{"compound": "Ti2CuPdAl2", "space_group": "C2/m, monoclinic", "system": "on the lattice of Zr2CuPdAl2", "method": "HISS", "density of states within about 0.2 eV of the Fermi level [states/eV per atom]": 0.384, "spin polarisation near the Fermi level [%]": 8.95, "largest spin moment on one atom [μB]": 1.575}
{"compound": "IGZO (InGaZnO4)", "space_group": "R3m, rhombohedral", "system": "+4.5% shear strain between [0001] and [11-20]", "observed": "unstrained InGaZnO4 (R-3m): band gap = 3.27 eV (powder, optical gap)", "method": "BLYP", "calculated band gap [eV]": 1.0}
{"compound": "InGaAl2N4", "space_group": "I-4, tetragonal", "system": "+3% biaxial strain in the (001) plane", "method": "MS0", "calculated smallest direct gap [eV]": 2.208}
{"compound": "Ca6Ni3Pd2Rh", "space_group": "Immm", "method": "r2SCAN-L", "density of states within about 0.4 eV of the Fermi level [states/eV per atom]": 0.534}
{"compound": "Mg2Sc6N", "space_group": "Fm-3m, cubic", "method": "HSE06", "bulk modulus [GPa]": 65}
{"compound": "germanium ditelluride (GeTe2)", "space_group": "P21/c, monoclinic", "method": "r2SCAN+D3(BJ)", "remark": "without LO-TO splitting", "top optical phonon [cm-1]": 244}
{"compound": "MgYAgAu", "space_group": "I4/mmm, tetragonal", "method": "PET-OMAD-S (machine-learned potential)", "transverse speed of sound in a polycrystal [km/s]": 1.812, "elastic Debye temperature [K]": 222.6}
{"compound": "YIn2Al", "space_group": "P4/mmm", "method": "rVV10", "remark": "doubtful", "density of states within about 0.2 eV of the Fermi level [states/eV per atom]": 0.469, "mean Fermi velocity [10⁵ m/s]": 6.488}
{"compound": "AgCuTlInTe4", "space_group": "I-4, tetragonal", "method": "LDA", "volume [Å³/atom]": 31}
{"compound": "La4NiIn3", "space_group": "Pmm2, orthorhombic", "method": "HSE12s", "density of states within about 0.2 eV of the Fermi level [states/eV per atom]": 0.682}
{"compound": "I2Cl", "space_group": "P1, triclinic", "method": "PBEsol+D3(BJ)", "highest zone-centre vibration of the computed cell [cm⁻¹]": 305.0}
{"compound": "Nb2Pd", "space_group": "I4/mcm, tetragonal", "method": "HSE06", "volume [Å³/atom]": 17}
{"compound": "Cd2Zn2Se3Te", "space_group": "Pm, monoclinic", "method": "GGA-PBEsol", "hole mass (harmonic mean over directions) [m_e]": 0.190, "shear modulus (Hill average) [GPa]": 19.22, "Young's modulus (Hill average) [GPa]": 51.50, "Poisson's ratio (Hill average)": 0.340, "longitudinal speed of sound in a polycrystal [km/s]": 3.748}
{"compound": "CsRbTeF6", "space_group": "P3, trigonal", "system": "-1% biaxial strain in the (0001) plane", "method": "GGA-PBEsol", "remark": "without LO-TO splitting", "top optical phonon [cm-1]": 506}
{"compound": "Sr5CdO6", "space_group": "C2/m, monoclinic", "method": "MACE-MPA-0 (machine-learned potential)", "lowest optical phonon at the zone centre (negative if imaginary) [cm⁻¹]": 76.28}
{"compound": "HfTiNiW3", "space_group": "R3m", "method": "r²SCAN", "density [g/cm³]": 14.03, "mean distance to the nearest neighbour [Å]": 2.734, "lattice constant a [Å]": 5.167, "lattice constant c [Å]": 12.85, "mean distance from Ni to its 6 nearest neighbours [Å]": 2.610, "mean distance from W to its 6 nearest neighbours [Å]": 2.592}
{"compound": "black phosphorus", "method": "r2SCAN+D3(BJ)", "density of states within about 0.2 eV of the Fermi level [states/eV per atom]": 0.014}
{"compound": "CdMgSTe", "space_group": "Pmm2, orthorhombic", "system": "-2.25% biaxial strain in the (100) plane", "method": "PET-OMAD-S+D3(BJ) (machine-learned potential)", "volume [Å³/atom]": 27}
{"compound": "Pb2HgSTe2", "space_group": "Imm2, orthorhombic", "method": "revTPSS", "remark": "doubtful: it includes the strain energy of another functional's geometry", "energy of formation [eV/atom]": -0.2}
{"compound": "Ga4Te3Se3", "space_group": "P1, triclinic", "system": "at 4 GPa", "method": "r²SCAN", "static permittivity": 12}
{"compound": "FrLuO2", "space_group": "P63/mmc, hexagonal", "method": "r2SCAN+D3(BJ)-ATM", "volume [Å³/atom]": 18}
{"compound": "La3RuZn2", "space_group": "P4/mmm, tetragonal", "system": "-2.4% biaxial strain in the (001) plane", "method": "MACE-MPA-0 (machine-learned potential)", "energy relative to the unstrained cell [meV/atom]": 3.821, "mean in-plane stress, positive in tension [GPa]": -0.984}
{"compound": "cubic TiS2", "space_group": "Fd-3m", "method": "HSEsol", "remark": "without LO-TO splitting", "top optical phonon [cm-1]": 403}
{"compound": "Ta2Nb2CN", "space_group": "P3m1, trigonal", "system": "+2% biaxial strain in the (11-20) plane, other dimensions held", "method": "HSE06", "calculated band gap [eV]": 0.0}
{"compound": "K2PbSTe", "space_group": "P21/m, monoclinic", "system": "+2.4% shear strain between [100] and [010]", "method": "GGA-PBEsol", "remark": "without LO-TO splitting", "top optical phonon [cm-1]": 285}
{"compound": "Ga5As2Sb3", "space_group": "Imm2, orthorhombic", "method": "PET-OMAD-S (machine-learned potential)", "energy of formation [eV/atom]": -0.2}
{"compound": "CuPt-ordered GaAlAs2", "space_group": "R3m", "system": "at 1.5 GPa", "method": "LDA", "volume [Å³/atom]": 22}
{"compound": "LaYO2H2", "space_group": "P-4m2", "system": "1 + 1 superlattice", "method": "HSE06", "energy of formation [eV/atom]": -2.3}
{"compound": "AgNiIn3", "space_group": "P3m1, trigonal", "method": "PET-OMat-S (machine-learned potential)", "volume [Å³/atom]": 21}
{"compound": "B2Al4N5P", "space_group": "P3m1, trigonal", "method": "r²SCAN", "density of states within about 0.4 eV of the Fermi level [states/eV per atom]": 0.075}
{"compound": "PtCu2Al", "space_group": "I-4m2, tetragonal", "system": "on the lattice of PtNi2Al", "method": "LDA", "density of states within about 0.2 eV of the Fermi level [states/eV per atom]": 0.340, "mean Fermi velocity [10⁵ m/s]": 7.930}
{"compound": "Cs2K2TiTe4", "space_group": "C222, orthorhombic", "method": "DD-RSH-CAM", "calculated smallest direct gap [eV]": 3.781}